DFT results

Formula; Symmetry; System; Theory; Remark; Theoretical band gap [eV]; experiment
orthorhombic Pt2SnSi (100); Pmn2_1, orthorhombic; 3.6 Å thick; r²SCAN; -; 0.0; -
monoclinic Ba2MnO3; C2/c, monoclinic; -; HSE03; not the ground state; 2.4; -
monoclinic WMoS3Se; Cm, monoclinic; nanosheet, 2 ML; GLLB-SC; -; 1.5; -
orthorhombic InAlN2; Pmn2_1, orthorhombic; -; HSE06@PBE; -; 2.2; Al0.5In0.5N (alloy, wurtzite, P63mc): optical gap 2.56 eV (film, sputtered on sapphire, degenerate n-type 10^20-10^21 cm-3, Burstein-Moss shifted)
Al5AsSb4; R3m; (11-20) surface, 4.3 Å film; GGA-PBEsol; -; 1.4; -
monoclinic Ga3NPAs; Cm, monoclinic; -; GGA-PBEsol; -; 0.0; -
orthorhombic TiMo2 (010); Fmmm, orthorhombic; 9.1 Å thick; r²SCAN+rVV10; -; 0.0; -
CuP2; P21/c; (001) surface, 7.0 Å film; PBE+D3(BJ); doubtful: so small a gap may close between the k-points; 0.0; bulk CuP2 (P21/c): band gap 1.51 eV (optical absorption edge at room temperature)
tetragonal YNi2B2C (yttrium nickel borocarbide); I4/mmm, tetragonal; -; PBE+rVV10L; -; 0.0; band gap 0 eV (a metal, no gap)
Cu (copper); -; -; SCAN; -; 0.0; band gap 0 eV (a metal, no gap)
rhombohedral GaInO3; R-3, rhombohedral; -; PBE0@PBE; -; 4.1; GaInO3 (β-Ga2O3 type, C2/m): band gap 3.3 eV (approximate)
monoclinic SnCSi2O8; C2, monoclinic; -; HSE06@PBE; -; 4.8; -
rhombohedral CsCrS2 (11-20); R-3m, rhombohedral; 7.3 Å thick; SCAN; -; 0.9; -
rhombohedral Li4SSe (11-20); R-3m, rhombohedral; 10.4 Å thick; DFT-LDA; -; 3.0; -
tetragonal hafnium(IV) oxide; -; -; HSE06@PBE; -; 6.4; HfO2 (phase not stated): band gap 5.8 eV
orthorhombic Zr2CSi; Pmc2_1, orthorhombic; -; GGA-PBEsol; -; 0.0; -
WMoS4; Pmmn; -; GFN1-xTB (tight binding); -; 1.5; WMoS4 (alloy, P63/mmc): band gap 1.4 eV (photoluminescence at ambient conditions)
rhombohedral GeBi2Te4; R3m, rhombohedral; nanosheet, 1 ML; HSE; -; 0.6; bulk GeBi2Te4 (R-3m): band gap 0.2 eV
RbInTe2; -; (101)-oriented film, thickness ~8 Å, Au replacing the outermost Rb atoms; HSEsol; -; 1.8; -
grossite monocalcium dialuminate; -; -; GGA-PBE; -; 4.0; -
orthorhombic Na3Ba2SrP3; Amm2, orthorhombic; -; GGA-PBEsol; -; 1.0; -
Al2GeSiO7; Cm; (010) surface, 7.8 Å film; PBE0@PBE; -; 5.6; -
tetragonal RuNiCu3 (110); I4mm, tetragonal; 5.3 Å thick; DFT-LDA; -; 0.0; -
GaAs (gallium monoarsenide); -; (110) facet, 12.2 Å thick; r²SCAN; -; 1.3; bulk GaAs (zincblende, F-43m): band gap 1.42 eV (297 K, earlier measurement quoted from literature)
trigonal SnO2 (tin(IV) oxide); P3_221, trigonal; -; HSE06@PBE; -; 3.3; SnO2 (P42/mnm): band gap 3.62 eV (300 K)
monoclinic TiTa2VO8; P2/m, monoclinic; -; GGA-PBE; -; 0.0; -
rutile (titanium(IV) oxide); -; -; rSCAN; -; 2.2; band gap 3.0 eV (rutile)
cubic HfPtSi (110); F-43m, cubic; 6.5 Å thick; PW91; -; 0.0; -
triclinic Al7P3Sb2As2; P1, triclinic; -; HSE06@PBE; -; 1.9; -
monoclinic CdSnO3 (cadmium metastannate); C2/m, monoclinic; -; HSE06@PBE; -; 1.9; CdSnO3 (perovskite): band gap 3.0 eV
monoclinic YGaAlN3; Cm, monoclinic; -; GGA-PBEsol; -; 2.2; -
chalcopyrite zinc silicon diphosphide (110); I-42d, tetragonal; 9.6 Å thick; HSE06@PBE; -; 1.7; bulk ZnSiP2 (chalcopyrite, I-42d): band gap 2.07 eV (pseudodirect)